Pt2Rh (space group P-3m1), (0001) face, thickness t = 13.6 Å
functional: WC
DOS within ~0.2 eV of E_F: 2.053 states/eV per atom

Sn2SeSTe2, free-standing 2D crystal
functional: DFT (PBE)
E_f: -0.2 eV per atom

WZrSeTe3 (space group P3m1)
functional: r2SCAN+rVV10
DOS within ~0.4 eV of E_F: 0.366 states/eV per atom

CoPtCu (space group P3m1)
functional: DFT (PBEsol)
magnetization M: 0.7 μB per atom

MgCd2ZnS4 (space group P3m1), Sb substituting for Zn, 1 in 4
functional: DFT (PBEsol)
unit-cell parameter a: 4.067 angstrom
cell length c: 13.08 angstrom
average nearest-neighbor distance at the 4-coordinate dopant site: 2.728 angstrom
per-atom volume change ΔV/V_0: 2.671 %

Ag2Tl2AsCl (space group Pmn21)
functional: DFT (PBE)
unit-cell parameter a: 4.579 angstrom
b: 9.208 angstrom
cell length c: 8.288 angstrom
theoretical density: 6.984 g cm⁻³
average distance from each atom to its closest neighbor: 2.688 angstrom
closest atom–atom distance: 2.432 angstrom

TiTaRu2 (space group P4/mmm), (110) surface, 8.7 Å film
functional: r2SCAN meta-GGA
work function φ: 4.6 eV

WMoSe4 (space group Pmma), free-standing 2D crystal, 4L
functional: HSE06@PBE
computed bandgap: 1.4 eV
measured: Mo0.5W0.5Se2 (monolayer, P63/mmc): optical gap 1.65 eV (monolayer, 12 K, photoluminescence)